Simulation summary

Calculations on Al2Sr [No. 141] (on the lattice of SrZn2) with HSE06 yield a theoretical electronic band gap of 0.00 eV.
With MACE-MPA-0 (machine-learned potential), we obtain for ZrNbAlC [P-3m1] a bulk modulus B of 138 GPa.
Calculations on Al4AuCu [I422] with PET-MAD-S 1.6 (machine-learned potential) yield a formation energy from the elements of -0.16 eV/atom.
Calculations on BaSi2 [No. 191] (-0.5% uniaxial strain along [11-20]) with BEEF-vdW yield a volume per atom of 25.3 Å³/atom. Experimentally, unstrained BaSi2 (P6/mmm) has a volume of 26.87 Å³/atom (diffraction).